Calculated properties

cubic SrTiO₃ | LDA | mean electron effective mass 0.53 m_e; vs lab value: electron mass = 1.3 m_e (density-of-states, degenerate n-type, Schottky barrier tunnelling)
calcite-type FeBO₃ [R-3c] | PBEsol+U (remark: not the ground state) | mean electron effective mass 1.51 m_e
In3NPAs [P3m1], +1.5% biaxial strain in the (0001) plane | r²SCAN+D3(BJ) | density of states within about 0.2 eV of the Fermi level 0.093 states/eV per atom
Bi₂Te₃, nanosheet, +2.25% equibiaxial in-plane strain | r²SCAN | energy relative to the unstrained cell 7.613 meV/atom | mean in-plane stress, positive in tension 1.543 N/m
HgCd₂S₂Se [P3m1] | Stillinger-Weber (force field) | shear modulus (Hill average) 31.94 GPa | Young's modulus (Hill average) 81.53 GPa | elastic constant C11 106.5 GPa | elastic constant C12 39.37 GPa | elastic constant C13 36.14 GPa | elastic constant C33 109.9 GPa
SrCaSn₂O₆ [Pmma], Pmma-ordered, unlike-pair fraction 67% | rigid-ion Morse (force field) | volume 12.9 Å³/atom
LuAuSn [P6₃mc], at 6 gigapascals | GGA-PBEsol | lattice constant a 4.536 Å | lattice constant c 7.009 Å | density 13.05 g/cm³ | mean distance to the nearest neighbour 2.770 Å | shortest distance from Sn to its first shell of neighbours 2.707 Å | longest distance from Sn to its first shell of neighbours 3.250 Å
CdZnS₂ [P3m1] | PET-MAD-S 1.6 (machine-learned potential) (remark: without LO-TO splitting) | highest zone-center phonon frequency 328 cm-1
Hf₂ZrTiN₄ [P2/m], ε_biax = -1% in the (001) plane | PET-OMAD-S (machine-learned potential) | volume 10.9 Å³/atom
AlH3 [R-3c], -1% uniaxial strain along [0001] | GW (G0W0 from PBE) | theoretical band gap 4.34 eV; vs lab value: unstrained AlH3 (R-3c): optical gap = 3.72 eV (powder, UV-vis diffuse reflectance absorption edge)
HfTiSiGe [Pmm2], at 2 gigapascals | MACE-MPA-0 (machine-learned potential) (remark: doubtful) | volume 16.6 Å³/atom
Cd₂Zn₃Se₂Te₃ [R3m] | GGA-PBE | lowest optical phonon at the zone centre (negative if imaginary) 25.49 cm⁻¹
Zr₂NbN₃ [C2/m] | GGA-PBE | density 7.533 g/cm³ | mean distance to the nearest neighbour 2.260 Å | lattice constant a 5.564 Å | lattice constant b 9.639 Å | lattice constant c 5.536 Å | β of the conventional cell 109.5 °
MnHfO₃ [R3c] | GGA-PBEsol (remark: not the ground state) | net magnetic moment 1.00 μB/atom
CsLiNb₂S₆ [R32] | GGA-PBEsol | density 4.050 g/cm³ | mean distance to the nearest neighbour 2.508 Å | lattice constant a 6.667 Å | lattice constant c 16.55 Å | mean distance from the S site to its 2 nearest neighbours 2.434 Å
NiAs-type MnSb [P63/mmc], no spin | MS2 | density of states within about 0.4 eV of the Fermi level 0.881 states/eV per atom